DFT results

Si3GeO8 (space group Cmmm) | DFT (PBE) | volume: 8.4 Å³/atom
ThCu4Al8 (space group I4/mmm) | r2SCAN meta-GGA | density of states within about 0.4 eV of the Fermi level: 0.370 states/eV per atom | shear modulus (Hill average): 59.74 GPa | Young's modulus (Hill average): 152.7 GPa | elastic constant C11: 207.5 GPa | elastic constant C12: 67.79 GPa | elastic constant C13: 74.64 GPa
lead monoxide, atomically thin sheet, in-plane uniaxial ε = +3%, ⊥ shortest lattice translation | DFT (PBE) | energy relative to the unstrained cell: -0.019 meV/atom | uniaxial stress, positive in tension: 0.002 N/m
AuCu3O8 (space group Amm2), 8 GPa | LDA (VWN) | density of states within about 0.4 eV of the Fermi level: 0.587 states/eV per atom
Al4As3Sb (space group Cm) | DFT (PBEsol) | volume: 24.4 Å³/atom
AgGaSn (space group I4mm), +2% equibiaxial strain in (001), other strain components zero | DFT-LDA (remark: doubtful) | mean Fermi velocity: 10.25 10⁵ m/s
CdI2-type ferrous bromide, -0.5% axial strain in the [11-20] direction | rev-vdW-DF2 | net magnetic moment: 1.33 μB/atom; vs observed: unstrained FeBr2 (P-3m1): saturation moment per atom = 1.416 μB (in a saturating field, 4.2 K, magnetization above the metamagnetic transition at 3.15 T)
SiWO5 (space group Pm), +1.5% equibiaxial strain in (001), other strain components zero | HSE06@PBE | calculated smallest direct gap: 4.215 eV
Ru4GeSi3 (space group R3), -1.5% axial strain in the [0001] direction | GW (G₀W₀@PBE) (remark: doubtful: the step to a band edge, which was taken from another method's bands, may not hold here) | calculated smallest direct gap: 0.376 eV
ScBN2 (space group Pmn2_1), at the lattice parameters of InBN2 | r2SCAN+rVV10 | calculated smallest direct gap: 1.503 eV
RuNbO4 (space group Cmmm) | DFT (PBEsol) | density of states within about 0.2 eV of the Fermi level: 0.601 states/eV per atom | spin polarisation near the Fermi level: -42.15 % | largest spin moment on one atom: 0.754 μB
rock-salt zirconium mononitride | MACE-MPA-0 (machine-learned potential) | volume: 12.2 Å³/atom; vs observed: volume = 11.99 Å³/atom (diffraction)
alpha-BeCl2 (space group Ibam), +3.6% biaxial strain in the (001) plane | GW (G₀W₀@PBE) | calculated band gap: 9.21 eV
CdMnTe2 (space group P-3m1) | r2SCAN meta-GGA (remark: not the ground state) | formation energy: -0.45 eV/atom
TiHf2NbC4 (space group C2/m), +0.8% biaxial strain in the (100) plane | r2SCAN meta-GGA | volume: 11.7 Å³/atom
InAlO3 (space group P6_3/mmc), -0.75% equibiaxial strain in (0001) | PET-OMAD-S (machine-learned potential) | energy relative to the unstrained cell: 1.353 meV/atom | mean in-plane stress, positive in tension: -2.674 GPa